compound & space group & case & method & calculated band gap [eV] & lab value \\
\hline
spinel CdIn2O4 & Fd-3m & +1% uniaxial strain along [001], other dimensions held & PBE0 & 3.2 & - \\
ordered Ga$_{0.5}$Al$_{0.5}$Sb & #122 & - & HSE & 1.4 & - \\
ZrNb$_{2}$CN$_{2}$ & #139 & - & GGA-PBEsol & 0.0 & - \\
TaVIr$_{2}$ & #119 & - & HSE & 0.0 & - \\
LaYV$_{2}$O$_{8}$ & #119 & - & revTPSS & 3.1 & - \\
Pt2P3N & P21 & - & PBE0 & 1.4 & - \\
fluorite-type SrCl$_{2}$ & #225 & +2.4% biaxial strain in the (111) plane, other dimensions held & GLLB-SC & 9.2 & unstrained SrCl2 (Fm-3m): band gap 7.5 eV \\
GaAl$_{4}$NAs$_{4}$ & #44 & at 6 GPa & r²SCAN & 0.1 & - \\
MgB2Se2S2 & Cm & - & r²SCAN+D3(BJ)-ATM & 2.0 & - \\
TaH & Cccm & - & HSE & 0.0 & - \\
antiperovskite Ca3SnO & Pm-3m & +1.5% biaxial strain in the (110) plane & HSE & 0.4 & - \\
antifluorite Li$_{2}$O & - & +1.6% uniaxial strain along [110] & HSE & 6.6 & unstrained Li2O (Fm-3m): optical gap 6.6 eV (optical absorption) \\